According to RPBE, SrMgCuP2 [P3m1] has a volume of 21.9 Å³/atom.
At the DFT (PBEsol) level, Sn2HfSiO8 [Cmmm, No. 65] (-1.5% isotropic strain within the (001) plane) shows a volume of 10.8 Å³/atom.
According to LAK, Al2Zr5C3 [R-3m, No. 166] has a volume of 16.9 Å³/atom.
At the Stillinger-Weber (force field) level, Hg4SSeTe2 [Pm] (at 1.5 GPa) shows a volume of 29.1 Å³/atom.
At the PBE+D3(BJ) level, Au [Fm-3m] shows a volume of 17.5 Å³/atom. In experiments on Au (Fm-3m), the volume is 16.88 Å³/atom (293 K, diffraction).
At the MS2 level, monoclinic Cr3Se4 [C2/m] (+1% uniaxial strain along [010]) shows a volume of 19.7 Å³/atom.
At the DFT (PBE) level, CoMo2WB3 [Cmcm, No. 63] shows a volume of 10.3 Å³/atom.
According to DFT (r2SCAN), InGaAl2AsSb3 [Pm] (-2% uniaxial strain along [010]) has a volume of 28.6 Å³/atom.
According to PET-MAD-S 1.6 (machine-learned potential), ordered Ge0.25Si0.75O2 [P2/m, No. 10] (uniaxial strain ∥ [100]: +2%) has a volume of 8.2 Å³/atom.
According to DFT (PBEsol), Ag2Mg3Li3 [Amm2, No. 38] (+1% isotropic strain within the (001) plane) has a volume of 18.2 Å³/atom.
According to SevenNet-0 (machine-learned potential), ordered GaP0.5As0.5 [P3m1, No. 156] has a volume of 22.2 Å³/atom.
At the DFT (LDA) level, ZnGeO2 [Cmc21, No. 36] shows a volume of 11.2 Å³/atom.